Calculated properties

Q: What does AM05 give for MnCo2Ga3 [P4/mmm]?
A: The D(E) averaged from about 0.2 eV below to about 0.2 eV above EF is 0.443 states/eV per atom, the electron spin polarization in an energy window around EF is -7.98 % and the maximum local spin moment is 2.314 Bohr magnetons.

Task: estimate the r2SCAN meta-GGA result for Ga3PAsSb [P3m1] (P3m1 atomic arrangement with 25% mixed pairs).
Answer: density ρ 5.064 g/cm^3, mean NN distance 2.440 Å, lattice parameter a 4.070 Å and lattice parameter c 39.94 Å

Task: estimate the HSE06 hybrid DFT result for La2Sc4As2S [Cm] (biaxial ε∥ = -2.4%, (001) plane).
Answer: average volume per atom 23.5 Å³ per atom

Task: estimate the DFT-LDA result for VNi2Pb [P21/m].
Answer: D(E) averaged from about 0.2 eV below to about 0.2 eV above EF 1.030 states/eV per atom

Q: What does r2SCAN meta-GGA give for BaIrRhO6 [P312]?
A: The lattice parameter a is 5.290 Å, the lattice parameter c is 5.555 Å, the density ρ is 6.519 g/cm^3 and the mean NN distance is 2.028 Å.

Task: estimate the v2-sregTM result for FeRhNi2 [P4/mmm].
Answer: D(E) averaged from about 0.2 eV below to about 0.2 eV above EF 0.618 states/eV per atom, mean Fermi velocity ⟨vF⟩ 3.803 10⁵ m/s, electron spin polarization in an energy window around EF -12.82 % and maximum local spin moment 3.018 Bohr magnetons

Q: What does rev-vdW-DF2 give for HfZrTiSe6 [P312]?
A: The average volume per atom is 23.9 Å³ per atom.

In the lab, MgTi2O5 (Cmcm) shows a volume of 11.37 Å³/atom (diffraction).
Task: estimate the GFN1-xTB (tight binding) result for pseudobrookite-type MgTi2O5.
Answer: average volume per atom 9.9 Å³ per atom